DFT (PBE) gives Nb-site Hf (Hf_Nb) in ordered Ta0.5Nb0.5N [P-6m2] (on 1 of 9 sublattice sites) a unit-cell edge length a of 2.962 Å, a lattice constant c of 5.785 Å, an average distance from the dopant site to its 6 nearest neighbors of 2.265 Å and a per-atom volume change ΔV/V0 of 0.469 %.
DFT (r2SCAN) predicts that Hf2TiC3 [P-3m1] has a unit-cell edge length a of 3.216 Å, a lattice constant c of 7.844 Å, a ρ of 10.42 g/cm^3, a mean nearest-neighbour distance of 2.260 Å and a shortest interatomic contact of 2.227 Å.
DFT (PBEsol) predicts that the W2MoSiGe5(001) surface [C2] (6.7 Å slab) has a mean nearest-neighbour distance of 2.555 Å, a slab thickness between the outermost nuclei of 4.813 Å and a shortest interatomic contact of 2.441 Å.
mBJ gives ordered PbZr0.5Ti0.5O3 [Imm2] a harmonic average of the effective mass of holes over crystal directions of 0.658 m₀.
DFT (PBE) gives AlGaO3 [P6_3/mmc] a unit-cell edge length a of 3.130 Å, a lattice constant c of 11.92 Å, a ρ of 4.753 g/cm^3, a mean nearest-neighbour distance of 1.940 Å and an avg. distance from Al to its 6 NNs of 2.029 Å.
DFT (r2SCAN) predicts that Pt4SSe6Te [P3m1] has a near-Fermi-level density of states (DOS, window half-width ≈ 0.4 eV) of 0.238 states/eV per atom.
When GaSe (P-6m2) is measured, the ionisation energy is 5.4 eV (ultraviolet photoemission in ultrahigh vacuum). HSE06@PBE gives a two-dimensional crystal of 2H ε-GaSe (N = 3 layers) an ionization energy of 5.67 eV.
rev-vdW-DF2 gives a sheet of WMoTe4 [Pmma] (2 layers) (remark: doubtful) a harmonic average of the effective mass of holes over crystal directions of 0.567 m₀.
r2SCAN+rVV10 gives the ordered HgSe0.5Te0.5(110) surface [Pmc2_1] (11.6 Å slab) a computed minimum direct band gap of 0.572 eV.
DFT (r2SCAN) gives LiTiO2 [I41/amd] a near-Fermi-level density of states (DOS, window half-width ≈ 0.2 eV) of 0.291 states/eV per atom.
DFT (PBEsol) predicts that Ru substituting for Co (site 2 of 2) in Co3NiSi8 [Cmmm] (1 in 6) has an energy of substitution of 1.02 eV.
In the lab, ZnTe (P63mc) shows a band gap of 2.3 eV (nanostructure, micro-photoluminescence of single nanowires at room temperature). AM05 predicts that hexagonal ZnTe [P6_3mc] has a computed minimum direct band gap of 1.314 eV.
PBE+D4 gives a neutral missing Br atom (v_Br) in a sheet of Ca2CuO2Br2 (28-atom cell, μi = μi(pure element)) (remark: doubtful: it includes the strain energy of another functional's geometry) a formation energy of 2.83 eV.
DFT (PBEsol) gives the TiTaSi2(100) surface [Immm] (5.3 Å slab) a work function Φ of 4.20 eV.
PET-OMat-S (machine-learned potential) gives a two-dimensional crystal of H2Al2S3O (remark: doubtful: the cell and its end members may not have kept one structure) a ΔE_mix vs. isostructural 2D HAlO2 and 2D HAlS2 of 103.1 meV/atom.
PET-OMAD-S (machine-learned potential) predicts that the ordered Zr0.5Ti0.5N(110) surface [P4/mmm] (4.5 Å slab) has a surface energy γ of 1.33 J/m2.
Experimentally, the (111) surface of Cu2O (Pn-3m) has an ionisation energy of 5.62 eV (cuprite, simple cubic, (111) face, 300 K, photoemission with 6 eV laser light). DFT (PBEsol) predicts that the cuprite Cu2O(111) surface (4.9 Å slab) has an ionization energy of 5.25 eV.
DFT (r2SCAN) predicts that a neutral missing Al atom (v_Al) (next to 9 Al and 3 Cd) in CdAl4 [R-3m] (supercell size: 35 atoms) (remark: doubtful) has a near-Fermi-level density of states (DOS, window half-width ≈ 0.4 eV) of 0.356 states/eV per atom.
DFT (PBEsol) gives a neutral Ge-on-Sn antisite (Ge_Sn) (site 2 of 2) in SnGe2 [P3m1] (tin-rich, 24 atoms/cell) a formation energy of -0.08 eV.
DFT (PBE) gives a sheet of HfVS4 a magnetic moment of 0.17 μB per atom.
PBE+D3(BJ) gives RbKSn2O3 [R-3m] a Debye temperature ΘD from the average sound velocity of 245.2 K.
DFT (PBE) gives the ordered Cd0.5Zn0.5O(010) surface [Cm] (8.6 Å slab) a mean nearest-neighbour distance of 2.006 Å, a slab thickness between the outermost nuclei of 7.055 Å and a shortest interatomic contact of 1.871 Å.
Experiment gives GaP0.5As0.5 (alloy, F-43m) a band gap of 2.05 eV. DFT (LDA) predicts that CuPt-ordered GaP0.5As0.5 has a computed band gap of 0.89 eV.
WC gives a neutral F interstitial defect (F_i) in wurtzite AlP (phosphorus-rich, 36 atoms/cell) (remark: doubtful: it includes the strain energy of another functional's geometry) a formation energy of -2.06 eV.
DFT (PBEsol) gives a neutral missing Sn atom (v_Sn) (site 2 of 2) in ordered Sn0.75Si0.25O2 [Immm] (supercell size: 36 atoms) a mean outward relaxation of the nearest neighbours around the defect of 0.058 Å and a largest host-atom relaxation distance of 0.183 Å.
r2SCAN+D3(BJ) predicts that a sheet of BiSbSe3 [R3m] (3 layers) (remark: doubtful) has an ionization energy of 5.50 eV.
DFT (PBEsol) gives ZrW3O8 [P1] a near-Fermi-level density of states (DOS, window half-width ≈ 0.4 eV) of 0.410 states/eV per atom.
DFT (PBEsol) gives the RbAuO(110) surface [I4/mmm] (7.0 Å slab) an E_vac − E_CBM of 1.78 eV.
SevenNet-0 (machine-learned potential) gives FePdSn2Pb2 [C2] a bulk modulus B0 of 69 GPa.
DFT (LDA) gives Ge3As4 [P-43m] an atomic volume of 22.7 Å³ per atom.
DFT (LDA) gives the ScTaRu2(110) surface [Fm-3m] (8.9 Å slab) (remark: doubtful: it includes the strain energy of another functional's geometry) a surface energy γ of 2.83 J/m2.
DFT (PBE) gives K4AgAuBi2 [C2/m] a maximum phonon frequency at Γ (simulation cell) of 155.9 cm-1, an energy of mixing ΔE_mix (reference states: K2AgBi and K2AuBi, both in space group Cmcm) of -0.210 meV/atom, a harmonic average of the effective mass of holes over crystal directions of 1.151 m₀, a Hill shear modulus of 7.35 GPa, an E_VRH of 19.00 GPa and a Poisson's ratio (Hill) of 0.292.